Comparing methods with experiment: C11

rock-salt MnO (Fm-3m)
- calculated, r2SCAN+U: 236 GPa
- expt.: 223 GPa
- expt.: 229.2 GPa (single crystal, GHz ultrasonic interferometry)
- expt.: 227 GPa (manganosite, single crystal, 298 K)
- expt.: 220.4 GPa (single crystal, 350 K)

α-BeO
- calculated, DFT-HSE06: 464 GPa
- calculated, DFT-PBEsol: 435.9 GPa
- calculated, DFT (LDA): 464 GPa
- calculated, PBE0: 464 GPa
- calculated, DFT-PBE: 428 GPa
- expt.: 460.6 GPa (bromellite, single crystal)

C40 CrSi2 (P6222)
- calculated, DFT-r2SCAN: 453 GPa
- calculated, PET-OMAD-S (machine-learned potential): 402.5 GPa
- calculated, DFT-PBE: 399.5 GPa
- calculated, MACE-MPA-0 (machine-learned potential): 365 GPa
- calculated, DFT-PBEsol: 434.5 GPa
- expt.: 372.2 GPa (single crystal)

Li (Im-3m)
- calculated, MEAM (force field): 23.29 GPa
- calculated, DFT-PBE: 15.04 GPa
- calculated, PET-MAD-S 1.6 (machine-learned potential): 13.34 GPa
- calculated, DFT-PBEsol: 14.57 GPa
- calculated, DFT (LDA): 15.96 GPa
- expt.: 13.5 GPa (cubic, single crystal, 298 K, adiabatic)
- expt.: 13.42 GPa (bcc, single crystal, 298 K)
- expt.: 13.4 GPa (single crystal)
- expt.: 13.9 GPa

LiI (Fm-3m)
- calculated, DFT-PBEsol: 42.75 GPa
- calculated, DFT-r2SCAN: 35.36 GPa
- calculated, DFT-HSE06: 33.4 GPa
- calculated, DFT-PBE: 33.27 GPa
- calculated, PET-OMAD-S (machine-learned potential): 42.14 GPa
- expt.: 28.5 GPa (single crystal, 298 K)
- expt.: 29.07 GPa (NaCl type, single crystal, 295 K)
- expt.: 29.2 GPa (an adiabatic constant, at room temperature)
- expt.: 29.22 GPa (295 K, adiabatic constant)

calcite-type MgCO3
- calculated, DFT-r2SCAN: 269 GPa
- calculated, PBE0: 260 GPa
- calculated, DFT (LDA): 280 GPa
- calculated, DFT-HSE06: 260 GPa
- calculated, DFT-PBEsol: 257.6 GPa
- expt.: 259 GPa (ultrasonic)
- expt.: 260.3 GPa (Brillouin spectroscopy)
- expt.: 262 GPa (Brillouin scattering)

Ca3Cr2Si3O12 (Ia-3d)
- calculated, DFT (LDA): 319 GPa
- calculated, DFT-PBEsol: 294 GPa
- calculated, DFT-PBE: 274 GPa
- calculated, DFT-r2SCAN: 311 GPa
- calculated, DFT-HSE06: 309 GPa
- expt.: 304 GPa (uvarovite, garnet, single crystal, 298 K)

alpha-Th
- calculated, PET-MAD-S 1.6 (machine-learned potential): 48.62 GPa
- calculated, DFT-r2SCAN: 87.9 GPa
- expt.: 77 GPa (single crystal, 298 K)
- expt.: 75.3 GPa (single crystal, 298 K, adiabatic)
- expt.: 75.6 GPa (single crystal, 280 K)
- expt.: 79.08 GPa (α, fcc, single crystal, 160 K)

Cr3Si (Pm-3n)
- calculated, DFT-PBE: 481 GPa
- calculated, DFT (LDA): 542 GPa
- calculated, revPBE+D3: 544 GPa
- calculated, DFT-PBEsol: 519 GPa
- calculated, DFT-r2SCAN: 384 GPa
- expt.: 415.5 GPa (single crystal, ultrasonic wave speeds)
- expt.: 416 GPa

Mo (Im-3m)
- calculated, DFT-PBEsol: 494.8 GPa
- calculated, DFT-r2SCAN: 492.4 GPa
- calculated, DFT-PBE: 461.6 GPa
- calculated, DFT-HSE06: 539.7 GPa
- calculated, DFT (LDA): 513 GPa
- expt.: 460 GPa (single crystal, 293 K, ultrasonic)
- expt.: 463 GPa (single crystal, 293 K)
- expt.: 455 GPa (single crystal)
- expt.: 469 GPa (bcc (A2))

BaB2O4 (R3c)
- calculated, DFT-r2SCAN: 132 GPa
- expt.: 123.8 GPa (β, single crystal, 298 K)

NaClO3 (P213)
- calculated, DFT-r2SCAN: 58.6 GPa
- calculated, DFT (LDA): 70.4 GPa
- calculated, DFT-PBE: 42.8 GPa
- calculated, DFT-HSE06: 47.7 GPa
- calculated, revPBE: 29.9 GPa
- expt.: 49.2 GPa (cubic, single crystal, 298 K)
- expt.: 49.9 GPa (single crystal, 293 K, ultrasonic)